Computed values

orthorhombic Pb2AsTaO6 in Pmm2 was studied in PBEsol, where its volume equals 14 Å³ per atom.
Within PET-OMat-S (machine-learned potential), BC8 Ge (+1.5% biaxial strain in the (110) plane) is found to have a volume of 22 Å³ per atom. In experiments on unstrained Ge (Fd-3m), the volume is 22.63 Å³/atom (298 K, diffraction).
AgReO4 in I41/a was studied in PET-MAD-S 1.6 (machine-learned potential), where its volume equals 14 Å³ per atom. As measured, it has a volume of 14.18 Å³/atom (297 K, diffraction).
As2P5I3 in Cm (at 6 GPa) was studied in LDA, where its volume equals 21 Å³ per atom.
cubic MgLiSn in F-43m (+3% uniaxial strain along [111]) was studied in LDA, where its volume equals 21 Å³ per atom.
L13 Pt3Cu was studied in PBEsol, where its volume equals 14 Å³ per atom.
monoclinic PbS2O5 in P21/c was studied in PET-OMat-S (machine-learned potential), where its volume equals 17 Å³ per atom.
rhombohedral Cu3Zn in R-3m was studied in LDA, where its volume equals 11 Å³ per atom.
Within LDA, orthorhombic ZrHf2TiS8 in C222 (+1% uniaxial strain along [001]) is found to have a volume of 21 Å³ per atom.
Within PBEsol, LaCuOS in P4/nmm (-1.5% uniaxial strain along [110]) is found to have a volume of 16 Å³ per atom. Experiment gives unstrained LaCuOS (P4/nmm) a volume of 17.00 Å³/atom (diffraction).
MnP-type NiSi in Pnma (+1.6% biaxial strain in the (001) plane) was studied in PBEsol, where its volume equals 12 Å³ per atom. In experiments on unstrained NiSi (Pnma), the volume is 12.10 Å³/atom (diffraction).
wurtzite ZnS in P63mc was studied in MS2, where its volume equals 20 Å³ per atom. When ZnS (P63mc) is measured, the volume is 19.81 Å³/atom (diffraction).